Simulation summary

Calculations on YPdIn in P-62m with r2SCAN meta-GGA yield a plasma frequency of 3.8 eV, an rms Fermi velocity of 0.36 ×10⁶ m/s, a ħω_ln of 11 meV, a root-mean-square phonon energy ħω_2 weighted by electron–phonon coupling of 13 meV, an electron-phonon coupling constant λ times mean square phonon energy of 130 meV² and a phonon energy at which the cumulative electron-phonon coupling λ(ω) reaches half its total of 13 meV.
Experiment gives Pd2Si (P-62m) a plasma energy of 2.8 eV (Drude fit to optical constants). Calculations on Pd<sub>2</sub>Si in Pnma with r2SCAN meta-GGA yield a plasma frequency along the a axis of 4.6 eV, an ω<sub>p</sub> (E ∥ b) of 4.5 eV and a ħω_p,c of 3.6 eV.